First-principles data

Within r2SCAN, hexagonal BaY2Zn6 in P6/mmm is found to have a width of hyperbolic range of 0.00 eV and a mean interband ε2 from 800 to 2500 nm of 39. Within HSE06, monoclinic BaMgP2O7 (barium magnesium diphosphate) in P21/c is found to have a calculated least direct gap of 7.29 eV and a calculated band gap with spin-orbit coupling of 7.29 eV. Within r²SCAN+rVV10, rhombohedral VSe2 (vanadium(IV) selenide) in R-3m is found to have a site moments (V) of 1.23 μB and a site moments (Se) of -0.13 μB. monoclinic CH5N7O3 in C2/c was studied in r²SCAN+rVV10, where its electron density of states mass equals 8.2 m_e, its effective density of conduction states at 300 K equals 5.9e+20 per cm³, its distance to the next conduction band equals 0.00 eV, its hole mass equals 8.6 m_e, its hole density of states mass equals 6.8 m_e and its effective density of valence states at 300 K equals 4.4e+20 per cm³. orthorhombic CuHfInSe3 in Cmcm was studied in r2SCAN, where its bulk modulus equals 39 GPa. orthorhombic Fe6NiRh5 in Immm was studied in r2SCAN, where its energy of formation equals -0.18 eV per atom. Within r2SCAN, monoclinic Bi2Li3NdS6 in C2/m is found to have a hole mass (at 11° from a) of 0.26 m_e, a hole mass (at 11° from the normal to the ab plane) of 0.92 m_e and a hole mass (along b) of 1.3 m_e. Within r²SCAN+rVV10, tetragonal Br4Cl2Fr2Te in I4/mmm is found to have a mean Bader basin volume (Fr) of 41.5 Å³, a mean Bader basin volume (Te) of 18.5 Å³, a mean Bader basin volume (Br) of 37.4 Å³ and a mean Bader basin volume (Cl) of 32.9 Å³. tetragonal Au2S (digold sulfide) in P4/nmm was studied in r²SCAN+rVV10, where its volume equals 22.5 Å³ per atom. As measured, Au2S (Pn-3m) has a volume of 21.09 Å³/atom (diffraction). Within r2SCAN, orthorhombic Nd2SnZn5 in Cmcm is found to have an elastic constant (C11) of 147 GPa, an elastic constant (C12) of 38.0 GPa, an elastic constant (C13) of 49.9 GPa, an elastic constant (C22) of 151 GPa, an elastic constant (C23) of 31.7 GPa and an elastic constant (C33) of 156 GPa. Within r2SCAN, monoclinic BaGeNi in C2/m is found to have a reflectance (450 nm) of 38 %, a reflectance (550 nm) of 38 %, a reflectance (633 nm) of 45 % and a reflectance (650 nm) of 46 %. monoclinic YPS4 (yttrium thiophosphate) in C2/m was studied in HSE06, where its calculated band gap equals 2.62 eV. tetragonal Ag4Ba2In3Mg in P-4m2 was studied in r2SCAN, where its states at the Fermi level per eV per atom of its element (Ba 5d) equals 0.93, its states at the Fermi level per eV per atom of its element (Ag 4d) equals 0.072, its states at the Fermi level per eV per atom of its element (In 5s) equals 0.059 and its states at the Fermi level per eV per atom of its element (In 5p) equals 1.23. La6Ir2SeS3 in C2/m was studied in HSE06, where its calculated band gap equals 0.00 eV. Within r²SCAN+rVV10, orthorhombic Ba2InSe5Te in Cmc21 is found to have a states at the Fermi level of 0.067 per eV per atom. orthorhombic Ca3Rh2Sb3 in Cmcm was studied in r2SCAN, where its mean interband ε2 from 800 to 2500 nm equals 17.